Computed values

Crystal, Space group, Case, experimental value, Theory, Remark, Result
Ga7NAs6, I-4m2, "In substituting for Ga (site 2 of 4), 1 in 14", -, TM, -, calculated widest gap near the Fermi level 0.268 eV; calculated gap between filled and empty levels 0.268 eV
SnTi₅, -, "(100)-oriented slab, approx. thickness 8 Å, Zr instead of the outermost Ti", -, PBEsol, -, density of states within about 0.2 eV of the Fermi level 1.167 states/eV per atom
(101̄1) hexagonal Cr₆YGe₆ surface, P6/mmm, 3.9 Å thick layer, "bulk Cr6YGe6 (P6/mmm): band gap 0 eV (a metal, no gap)", PBEsol, -, calculated band gap 0.00 eV
(110) tetragonal SnPb₃Se₃Te surface, P4mm, 12.6 Å thick layer, -, WC, doubtful: it includes the strain energy of another functional's geometry, surface energy 0.29 J/m2
HfZrSe2Te2, P-3m1, -, -, MVS, -, density of states within about 0.4 eV of the Fermi level 0.095 states/eV per atom
(110) orthorhombic PtSr₂H₆ surface, Cmce, 10.2 Å thick layer, -, PBEsol, -, electron affinity 2.02 eV
PbS₂ (lead(IV) sulfide), -, "(010)-oriented slab, approx. thickness 10 Å, Sn instead of the outermost Pb", -, LDA, -, electron affinity 4.25 eV
(101̄0) hexagonal NaRb₂P surface, P6₃/mmc, 4.6 Å thick layer, -, PBEsol, doubtful: the gap is so narrow that the bands may be crossed or inverted, calculated band gap 0.02 eV